First-principles data

[PET-OMat-S (machine-learned potential)] hexagonal Laves phase NbFe2, +1% (0001) biaxial strain: energy relative to the unstrained cell = 1.717 meV/atom, mean in-plane stress, positive in tension = 1.976 GPa
[optB88-vdW] hexagonal HfCo6Ge3Si3 (P-6m2, No. 187): density of states within about 0.4 eV of the Fermi level = 0.646 states/eV per atom
[PBE0@PBE] trigonal HfSSe (P-3m1, No. 164): theoretical smallest direct gap = 3.170 eV
[PBE] rhombohedral ScAlO3 (R-3c, No. 167): hole mass (harmonic mean over directions) = 0.931 m_e
[PBE] B2 HfRu (Pm-3m, No. 221): density = 13.56 g/cm³, mean distance to the nearest neighbour = 2.812 Å, lattice constant a = 3.247 Å, mean distance from the Hf site to its 8 nearest neighbours = 2.812 Å [lab value: a = 3.233 Å (diffraction)]
[LDA] trigonal HgZn2S3 (P3m1, No. 156), -0.5% (0001) biaxial strain: electron effective mass = 0.09 m_e
[rigid-ion Morse (force field)] pseudobrookite Fe2TiO5, +1.5% (100) biaxial strain: energy relative to the unstrained cell = 3.814 meV/atom, mean in-plane stress, positive in tension = 3.581 GPa
[Stillinger-Weber (force field)] monoclinic ordered CdS0.5Se0.25Te0.25 (Cm, No. 8), -1% (001) biaxial strain: energy relative to the unstrained cell = 1.780 meV/atom, mean in-plane stress, positive in tension = -1.044 GPa
[LDA] orthorhombic ordered Sn0.5Ge0.5O (Pnma, No. 62) (remark: doubtful: it includes the strain energy of another functional's geometry): formation energy = -1.40 eV/atom
[RPBE] monoclinic SrCuOS (Pm, No. 6), ε = -3% along [100], all other strain components zero: density of states within about 0.2 eV of the Fermi level = 0.362 states/eV per atom
[PBE] ZnSnO3 (R3c), -3.6% biaxial strain in the (0001) plane, other dimensions held: hole mass (harmonic mean over directions) = 1.763 m_e, energy relative to the unstrained cell = 44.78 meV/atom, mean in-plane stress, positive in tension = -17.90 GPa
[PET-OMAD-S (machine-learned potential)] CaCdLi10 (P6/mmm): lowest optical phonon at the zone centre (negative if imaginary) = -250.8 cm⁻¹
[PBE] Sr2TaSnO6 (P4/mmm), on the lattice of Ba2TaSnO6: density of states within about 0.2 eV of the Fermi level = 0.094 states/eV per atom
[PET-OMat-S (machine-learned potential)] gamma-Fe2SiO4 (Fd-3m, No. 227), -1.5% (001) biaxial strain: volume = 10.2 Å³/atom [lab value: unstrained Fe2SiO4 (Fd-3m): volume 9.98 Å³/atom (293 K, diffraction)]
[r2SCAN] Rb2KAsF6 (Fm-3m), +0.75% shear strain between [001] and [110]: mean distance to the nearest neighbour = 2.322 Å, shortest distance from F to its first shell of neighbours = 2.047 Å, longest distance from F to its first shell of neighbours = 2.047 Å
[r2SCAN] cubic NiSb3 (Im-3, No. 204): density of states within about 0.4 eV of the Fermi level = 0.477 states/eV per atom
[PBE] ScYN2 (P4/mmm) (remark: without LO-TO splitting): highest zone-center phonon = 512 cm-1
[PBEsol] rhombohedral LaBi2FeO6 (R3, No. 146) (remark: doubtful): hole mass (harmonic mean over directions) = 2.046 m_e
[PET-OMat-S (machine-learned potential)] In5Sb4As (R3m), -1.5% uniaxial strain along [0001]: energy relative to the unstrained cell = 1.697 meV/atom, uniaxial stress, positive in tension = -1.005 GPa
[HSE06@PBE] orthorhombic Ag2PbGeTe4 (Ama2, No. 40), -1.6% (001) biaxial strain: theoretical smallest direct gap = 0.970 eV
[HSE06@PBE] ordered Sn0.5Ge0.5Se1.25S0.75, 2D sheet, in-plane strain: +1.2%, biaxial (remark: doubtful): electron affinity = 5.49 eV
[PBE+U] orthorhombic FeZn3Cr8O16 (Pmm2, No. 25): volume = 10.9 Å³/atom
[r2SCAN] rhombohedral CdInAlO4 (R3m, No. 160) (remark: without LO-TO splitting): highest zone-center phonon = 689 cm-1
[LDA] Pt2NiCu9 (P4/mmm), -3% biaxial strain in the (110) plane, other dimensions held (remark: doubtful): density of states within about 0.4 eV of the Fermi level = 0.427 states/eV per atom